DFT results

AlInSbBi [Pmm2]
functional: optB88-vdW
mean density of states in a window of roughly ±0.4 eV centred on E_F: 0.316 states/eV per atom

monoclinic CaC2-II, phosphorus dopant on a carbon site, 1 in 16
functional: GGA-PBEsol
substitution energy: 0.68 eV

(11-20)-oriented TiWCP surface [R3m], 9.4 Å film
functional: GGA-PBEsol
electron work function: 4.39 eV

CoFe [Pm-3m]
functional: GGA-PBEsol
electron spin polarization in an energy window around E_F: -64.68 %
largest atomic spin magnetic moment: 2.683 μB
experiment: ordered moment 3.05 μB (ordered CsCl type, for Fe, approximate)

Li2MnCl4 [Fmmm], neutral lithium-on-manganese antisite, 28-atom cell
functional: GGA-PBE
M_tot per cell: 4 μB
largest atomic spin magnetic moment: 4.376 μB

γ-Ge3N4 [Fd-3m]
functional: HSE
theoretical largest gap near E_F: 3.429 eV
theoretical HOMO-LUMO energy gap ΔE_HL: 3.429 eV

(010)-oriented Ta2O5 surface [Cmmm], 19.7 Å film
functional: BLYP
E_surf: 0.52 J/m²

In3GaSe3Te, nanosheet
functional: r²SCAN
remark: doubtful
ionization energy: 5.86 eV

AlBN2 [P3m1], (11-20) surface, 5.7 Å film
functional: HSE
ionization energy: 5.78 eV

xenotime YPO4, fluorine dopant on an oxygen site, 1 in 24
functional: GGA-PBEsol
substitution energy: 2.19 eV

In2PAs [P-4m2], silicon dopant on an arsenic site, 1 in 8
functional: GGA-PBE
unit-cell parameter a: 4.286 Å
cell length c: 6.073 Å
mean dopant–neighbour distance over the 4 closest atoms: 2.584 Å
relative change in mean atomic volume: -0.383 %

(100)-oriented RbNaLi2O2 surface [Pmn2_1], 6.9 Å film
functional: SCAN
ionization energy: 3.01 eV

TiN [P6_3/mmc], neutral carbon interstitial, 36-atom cell
functional: GGA-PBE
mean density of states in a window of roughly ±0.4 eV centred on E_F: 0.355 states/eV per atom

(11-20)-oriented hexagonal close-packed Re surface, 12.4 Å film
functional: r²SCAN
theoretical E_gap: 0.00 eV
experiment: bulk Re (P63/mmc): band gap 0 eV (a metal, no gap)

AgCuNiAl [F-43m], neutral copper monovacancy, 32-atom cell, from the pure elements
functional: rSCAN
remark: doubtful: it includes the strain energy of another functional's geometry
formation energy: 0.76 eV

SrTiO3 [P63/mmc], neutral Sr vacancy (9-fold site), 30-atom cell
functional: GGA-PBEsol
remark: doubtful: the moment doesn't fit the electron count, so bands are partly filled on this k-mesh
theoretical largest gap near E_F: 1.949 eV
theoretical HOMO-LUMO energy gap ΔE_HL: 0.000 eV
experiment: undoped SrTiO3 (perovskite): band gap 3.2 eV (indirect, approximate)